Simulation summary

[PET-OMat-S (machine-learned potential)] GaAlCO in P3m1, at 15 GPa: cell volume per atom = 11.2 Å^3/atom
[PBEsol] YScGaN₃ in P3m1: K0 = 195 GPa
[Tersoff (force field)] 8H-SiC, +1.5% biaxial strain in the (0001) plane: cell volume per atom = 10.6 Å^3/atom; vs measured: unstrained SiC (8-layer polytype, P63mc): volume = 10.34 Å³/atom (diffraction)
[PBEsol] ZnIn₂Se₄ in I4̄: computed band-gap energy = 0.93 eV; vs measured: band gap = 1.82 eV (defect chalcopyrite, 298 K)
[RPBE] Cu₆GaBi in P6̄m2 (remark: doubtful: it includes the strain energy of another functional's geometry): E_form = 0.09 eV per atom
[PBE] ordered CoPdSi₁.₅Ge₀.₅ in Pm: D_calc = 7.354 g/cc, average nearest-neighbour interatomic distance = 2.348 Å, unit-cell edge length a = 5.447 Å, unit-cell parameter b = 3.315 Å, unit-cell parameter c = 6.097 Å, conventional unit-cell parameter β = 90.13 degrees
[SevenNet-l3i5 (machine-learned potential)] Cs₄AlNbBr₁₂ in R3̄m: min. optical phonon freq. at Γ (imag. as negative) = 14.08 cm-1
[PBEsol] Pb₂TiSnO₆ in Amm2, +1.2% shear strain between [010] and [001] (remark: doubtful: the cells may differ in a second way, such as a distortion that only some of them made, so their differences needn't come from the stated change): me* = 0.37 m_e
[PBEsol] Eu₂HgBi in Fm3̄m: net magnetization = 3.67 μB/atom
[MACE-MPA-0+D3(BJ) (machine-learned potential)] ordered Sn₀.₅Si₀.₅O₂ in Cc (remark: without LO-TO splitting): maximum zone-center phonon frequency (no LO-TO splitting) = 1078 cm-1
[PBE] Ga in Im-3m (remark: doubtful): cell volume per atom = 19.2 Å^3/atom; vs measured: Ga (Cmcm): volume = 18.68 Å³/atom (257 K, diffraction)
[GFN1-xTB (tight binding)] ordered In₀.₂₅Al₀.₇₅P₀.₅As₀.₅ in Fmm2: energy difference ΔE with respect to the Pmm2 ordered configuration = -23.25 meV atom⁻¹
[HSE06@PBE] Ag₂PbO₂ in C2/c, -1% uniaxial strain along [100]: computed band-gap energy = 2.42 eV
[PBE] HgZnS2 in R3m: cell volume per atom = 23.5 Å^3/atom
[PBE] ScYAl₂O₆ in P3̄m1, -3% biaxial strain in the (0001) plane: unit-cell edge length a = 3.258 Å, unit-cell parameter c = 11.92 Å, D_calc = 4.301 g/cc, average nearest-neighbour interatomic distance = 1.941 Å, shortest bond length from O to its first coordination sphere = 1.879 Å, distance from O to its farthest first-shell neighbor = 1.886 Å
[PBEsol] MgHgZnO₃ in Cm, at 8 GPa: unit-cell edge length a = 11.02 Å, unit-cell parameter b = 3.236 Å, unit-cell parameter c = 4.712 Å, D_calc = 7.381 g/cc, average nearest-neighbour interatomic distance = 1.971 Å, average nearest-neighbor distance at the 4-coordinate Hg site = 2.233 Å
[GFN1-xTB (tight binding)] MoWSe4 in P-3m1, +2.4% uniaxial strain along [11-20], other dimensions held: harmonic average of the effective mass of holes over crystal directions = 0.741 m_e, E_strained − E_unstrained = 5.022 meV atom⁻¹, uniaxial tensile stress (negative in compression) = 3.366 GPa
[WC] half-Heusler ScNiSb: computed band-gap energy = 0.27 eV; vs measured: band gap = 0.38 eV (Arrhenius fit of resistivity)
[LDA] PtSSe, two-dimensional structure, +3% biaxial strain in its plane: ionization energy = 6.06 eV
[r2SCAN+rVV10] SnPt₂MoS₈ in Cm: computed band-gap energy = 0.00 eV
[r2SCAN] B2 TiRu in Pm-3m (remark: without LO-TO splitting): maximum zone-center phonon frequency (no LO-TO splitting) = 230 cm-1
[PBE] Sr₃ZrSn₂O₉ in P3̄m1 (remark: doubtful): harmonic average of the effective mass of holes over crystal directions = 1.185 m_e
[PBEsol] Hf2ZrNbO8 in Amm2, +3% shear strain between [001] and [010]: E_strained − E_unstrained = 0.834 meV atom⁻¹, shear stress τ = 0.820 GPa
[r2SCAN] AlSb in R3̄m, at 4 GPa: D_calc = 5.808 g/cc, relative volume change = -5.842 %; vs measured: AlSb (zincblende, F-43m) at ambient pressure: density = 4.22 g/cm³